Computed values

PbCu2SiS4 in Pmn21 by HSE06 hybrid DFT -> theoretical energy gap 2.15 eV; vs experimental value: PbCu2SiS4 (α, trigonal): band gap = 1.69 eV
CuAlTe2 in I-42d by HSE06 hybrid DFT -> theoretical energy gap 2.26 eV; vs experimental value: band gap = 2.18 eV (single crystal, 80 K, absorption edge from transmission and reflection)
tetragonal Pb₂SnClF₅ in P4mm, no. 99 by HSE06+D3 -> theoretical energy gap 3.74 eV
tetragonal potassium azide in I4/mcm, no. 140 by r²SCAN+rVV10 -> theoretical energy gap 4.67 eV